r2SCAN+rVV10 predicts that KH4ClF4 [C2, monoclinic] has a formation energy of -1.80 eV/atom.

r²SCAN gives KNa2AgO2 [Pnnm, orthorhombic] a share of the heat-carrying phonons' scattering that is by four-phonon collisions at 300 K by the Boltzmann equation in r2SCAN of 9 %.

r²SCAN gives Sr2Cu2Se [R-3m, rhombohedral] a formation energy of -0.90 eV/atom.

r2SCAN+rVV10 gives In2ZrBr6 [Fm-3m, cubic] a volume of 31.5 Å³/atom.

r²SCAN predicts that cesium niobate (CsNbO3) [C2/m, monoclinic] has a highest vibration at Γ, without the longitudinal shift of 832 cm⁻¹, a scattering efficiency of the strongest Raman line between 120 and 400 cm⁻¹ of 83.9 10⁻⁹ per cm and steradian, a scattering efficiency of all the Raman lines between 120 and 400 cm⁻¹, longitudinal ones aside of 599.4 10⁻⁹ per cm and steradian and a share of the strongest Raman line between 120 and 400 cm⁻¹ in the spectrum's area of 6 %.

r2SCAN+rVV10 gives KNaLuF5 [Ama2, orthorhombic] a formation energy of -3.70 eV/atom.

linear response in PBEsol gives LiGa2 [P6_3/mmc, hexagonal] an electron-phonon coupling λ of 0.78.

r²SCAN predicts that CsOs3O9 [P6/mmm, hexagonal] has a volume of 13.3 Å³/atom.

r²SCAN predicts that Li6Pt7Al16 [R-3m, rhombohedral] has a share of sunlight that a flat surface absorbs of 40 %, a plasmonic quality −ε1/ε2 at 633 nm of 0.43, a reflectance at 633 nm of 55 %, a transmittance of daylight through a film 10 nm thick of 40 %, a contrast of the reflectance between polarisations at 633 nm of 2 points and a ratio of the second-greatest to the greatest of the three principal plasma energies of 1.

HSE06 predicts that rutile PtO2 [P42/mnm] has a calculated band gap of 0.62 eV. As measured, PtO2 (P-3m1) has a band gap of 1.8 eV (nanostructure, quoted from Jin et al.).

r2SCAN+rVV10 predicts that RbI3 [Pnma] (temperature: 300) has a lattice thermal conductivity in its best direction at 300 K by the Boltzmann equation in r2SCAN of 0.30 W/(m K), a mean lattice thermal conductivity with one isotope of each element at 300 K by the Boltzmann equation in r2SCAN of 0.27 W/(m K), a mean width of the phonons, as a share of their frequency, in r2SCAN with dispersion forces at 300 K of 6.4 %, a share of the lattice thermal conductivity that is tunnelling between modes in r2SCAN with dispersion forces at 300 K of 33 %, a share of the heat-carrying phonons' scattering that is by four-phonon collisions at 300 K by the Boltzmann equation in r2SCAN of 15 % and a free path beyond which half of the heat is carried at 300 K by the Boltzmann equation in r2SCAN of 5.1 nm.

r2SCANh gives NaCrTe2 [P-3m1, trigonal] a band gap by r2SCANh of 0.94 eV and an excess of the least direct gap over the band gap by r2SCANh of 0.69 eV.